We ran r²SCAN on hexagonal NiS (under uniaxial strain of +2% in the [1-100] direction) and found that its lowest optical phonon at the zone centre (negative if imaginary) is 78.65 cm⁻¹. When IrRhAl6 (P-6m2, no. 187) is calculated with PET-OMAD-S (machine-learned potential), the lowest optical phonon at the zone centre (negative if imaginary) is 103.3 cm⁻¹. When RuSi2 (Fm-3m, no. 225) (at the lattice parameters of CoSi2) is calculated with PBE, the lowest optical phonon at the zone centre (negative if imaginary) is 374.3 cm⁻¹. When Sn2TiBiO6 (Fm-3m, no. 225) is calculated with SevenNet-0 (machine-learned potential), the lowest optical phonon at the zone centre (negative if imaginary) is -205.6 cm⁻¹. When β-H2CdO2 (under uniaxial strain of -0.5% in the [0001] direction) is calculated with r²SCAN+D3(BJ)-ATM, the lowest optical phonon at the zone centre (negative if imaginary) is 246.3 cm⁻¹, the mean electronic relative permittivity is 3.243, the long-wavelength refractive index (mean over directions) is 1.801 and the birefringence (extraordinary less ordinary index) is -0.156. As measured, unstrained H2CdO2 (P-3m1) has a refractive index of 1.7 (at 589 nm, least principal value). We ran PBE on ordered Sc0.75In0.25N (Pm-3m, no. 221) (biaxially strained by -0.8% in the (001) plane) and found that its lowest optical phonon at the zone centre (negative if imaginary) is 153.2 cm⁻¹. When SrCaPb2O6 (P4/mmm) is calculated with SevenNet-0 (machine-learned potential), the lowest optical phonon at the zone centre (negative if imaginary) is -175.4 cm⁻¹. When CaSrZr2O6 (Cmmm, no. 65) is calculated with SevenNet-0+D3(BJ) (machine-learned potential), the lowest optical phonon at the zone centre (negative if imaginary) is -109.3 cm⁻¹. We ran rVV10 on MnCl2 (R-3m, no. 166) (at the lattice parameters of CoCl2) and found that its lowest optical phonon at the zone centre (negative if imaginary) is 142.6 cm⁻¹. We ran PBE on a sheet of SnSSe and found that its lowest optical phonon at the zone centre (negative if imaginary) is -99.86 cm⁻¹. We ran MACE-MPA-0 (machine-learned potential) on LiInO2 (R-3m, no. 166) and found that its lowest optical phonon at the zone centre (negative if imaginary) is 77.17 cm⁻¹. We ran PBE on ScInN2 (C2) and found that its lowest optical phonon at the zone centre (negative if imaginary) is 121.8 cm⁻¹ and its mean electronic relative permittivity is 9.635. We ran PBE on RbMg2AsS (I-4m2, no. 119) (at the lattice parameters of RbCd2AsS) and found that its lowest optical phonon at the zone centre (negative if imaginary) is 39.66 cm⁻¹. When CaCd2ZnO4 (P3m1, no. 156) is calculated with MACE-MPA-0 (machine-learned potential), the lowest optical phonon at the zone centre (negative if imaginary) is 45.92 cm⁻¹. When schiavinatoite (BNbO4) is calculated with LDA, the lowest optical phonon at the zone centre (negative if imaginary) is 113.0 cm⁻¹. We ran PET-OMat-S (machine-learned potential) on Li4InVO6 (Cm, no. 8) and found that its lowest optical phonon at the zone centre (negative if imaginary) is 113.2 cm⁻¹. We ran MACE-MPA-0 (machine-learned potential) on Sn2Ge3Te5 (C2/m) and found that its lowest optical phonon at the zone centre (negative if imaginary) is -53.56 cm⁻¹. We ran SevenNet-0 (machine-learned potential) on K2TeBrF6 (Fm-3m, no. 225) and found that its lowest optical phonon at the zone centre (negative if imaginary) is -101.9 cm⁻¹. We ran PET-OMat-S+D3(BJ) (machine-learned potential) on half-Heusler HfNiSi (at p = 4 GPa) and found that its lowest optical phonon at the zone centre (negative if imaginary) is 261.6 cm⁻¹. When δ-AuSn (biaxially strained by -4.5% in the (11-20) plane) is calculated with PET-MAD-S 1.6 (machine-learned potential), the lowest optical phonon at the zone centre (negative if imaginary) is 42.72 cm⁻¹. We ran PET-MAD-S 1.6 (machine-learned potential) on a 2D slab of ZrSiTe and found that its lowest optical phonon at the zone centre (negative if imaginary) is 64.11 cm⁻¹. We ran PBE on LiIO3 (P63) (-1% biaxial strain in the (0001) plane) and found that its lowest optical phonon at the zone centre (negative if imaginary) is 89.77 cm⁻¹, its mean electronic relative permittivity is 3.723, its long-wavelength refractive index (mean over directions) is 1.929 and its birefringence (extraordinary less ordinary index) is -0.135. In experiments on unstrained LiIO3 (P63), the electronic permittivity is 3.06 (along c, measured optical dielectric tensor) and the refractive index is 1.86 (single crystal). In experiments on unstrained LiIO3 (α, P63), the size of the birefringence is 0.1406 (single crystal, at 1060 nm). When Ca2HfSnO6 (C2/m, no. 12) is calculated with LDA, the lowest optical phonon at the zone centre (negative if imaginary) is 44.13 cm⁻¹. When Sr4SbNbS8 (C2/m) is calculated with PET-OMat-S (machine-learned potential), the lowest optical phonon at the zone centre (negative if imaginary) is -154.8 cm⁻¹.